Calculated properties

## CsMgZn3P3 in Pmm2
HSE results
calculated Eg: 1.30 eV

## tetragonal Zr5Co in P4/mmm, +4.5% [100]/[001] shear strain
HSEsol results
calculated Eg: 0.00 eV

## cubic ordered Si0.5Ge0.125Sn0.375 in P-43m
PBEsol+SOC results
calculated Eg: 0.00 eV

## monoclinic Sc2InYN4 in C2/m
r2SCANh results
calculated Eg: 1.98 eV

## orthorhombic K4GaB3C4 in Imm2
HSE results
calculated Eg: 0.00 eV

## wurtzite zinc telluride in P63mc, (10-10) in-plane biaxial strain of -0.75%
HSE results
calculated Eg: 2.30 eV
measured: ZnTe (P63mc): band gap = 2.3 eV (nanostructure, micro-photoluminescence of single nanowires at room temperature)

## rock salt barium monoxide in Fm-3m
LC-ωPBE results
calculated Eg: 8.56 eV
measured: band gap = 3.8 eV

## LuTi2Al4 in I4/mmm
r2SCAN+SOC results
calculated Eg: 0.00 eV